DFT results

With BLYP, we obtain for Y3TlZnP4 [P-43m] an electron effective mass m* of 0.74 m_e. With PET-MAD-S 1.6 (machine-learned potential), we obtain for TiW [P21/m] (+0.5% biaxial strain in the (001) plane) (remark: without LO-TO splitting) a maximum zone-center phonon frequency (no LO-TO splitting) of 251 cm⁻¹. With vdW-DF, we obtain for rock-salt AgCl [Fm-3m] (-1.5% biaxial strain in the (110) plane) a theoretical bandgap energy of 1.33 eV. In experiments on unstrained AgCl (rock salt, Fm-3m), the band gap is 3.25 eV (indirect). With HSE06@PBE, we obtain for W3MoO12 [P4/mmm] a theoretical bandgap energy of 1.80 eV. With PW91, we obtain for AuCdPb8 [C222] a theoretical bandgap energy of 0.00 eV. Calculations on CuCr2S4 [Fd-3m] with MACE-MPA-0 (machine-learned potential) yield an atomic volume of 17.3 A^3/atom. In experiments on it, the volume is 16.88 Å³/atom (diffraction). Calculations on GaAl3N4 [Pm] with LDA yield a theoretical direct band gap of 3.584 eV. As measured, Al0.75Ga0.25N (alloy, wurtzite, P63mc) has a band gap of 5.25 eV (film, 300 K, deep-UV photoluminescence). With HSE06@PBE, we obtain for CsGeBr2I [Amm2] a theoretical bandgap energy of 1.31 eV. Calculations on InLiO [P4/mmm] (-2.25% biaxial strain in the (001) plane) with PBEsol yield a DOS within ~0.2 eV of EF of 0.144 states/eV per atom, an energy difference ΔE with respect to the unstrained lattice of 7.764 meV atom⁻¹ and a ⟨σ∥⟩ (tension positive) of -4.048 GPa. Calculations on ZrSn2GeO8 [Cmm2] with SevenNet-0 (machine-learned potential) yield a ΔHf of -2.05 eV/atom. Calculations on Al3P2As [Imm2] with MACE-MPA-0 (machine-learned potential) yield a θD from elastic constants of 465.0 K. Calculations on PbSi5C3Ge3 [P3m1] (+0.75% uniaxial strain along [1-100]) with MACE-MPA-0 (machine-learned potential) yield an energy difference ΔE with respect to the unstrained lattice of 0.285 meV atom⁻¹ and a uniaxial stress (tension positive) of 0.714 GPa. With r²SCAN, we obtain for Al2O3 [R3m] (-0.75% biaxial strain in the (0001) plane) an energy difference ΔE with respect to the unstrained lattice of 1.934 meV atom⁻¹ and a ⟨σ∥⟩ (tension positive) of -4.650 GPa. With WC, we obtain for MgZnO2 [P3m1] (+3% biaxial strain in the (0001) plane) (remark: doubtful: it relaxed to a cell whose proportions differ from the given one's by over 8%) an energy difference ΔE with respect to the unstrained lattice of -10.09 meV atom⁻¹ and a ⟨σ∥⟩ (tension positive) of -8.899 GPa. Calculations on TiTaO4 [Cmmm] (-2% uniaxial strain along [010]) with PBE yield a lattice parameter a of 6.671 Å, a lattice constant b of 6.677 Å, a unit cell dimension c of 3.049 Å, a density ρ of 7.159 g/cm3, a mean nearest-neighbour distance of 2.007 Å and a d_min(Ti–first shell) of 2.007 Å. Calculations on InGaSe3 [Cm] with PBE yield an orientationally averaged effective hole mass (harmonic average) of 0.664 m_e.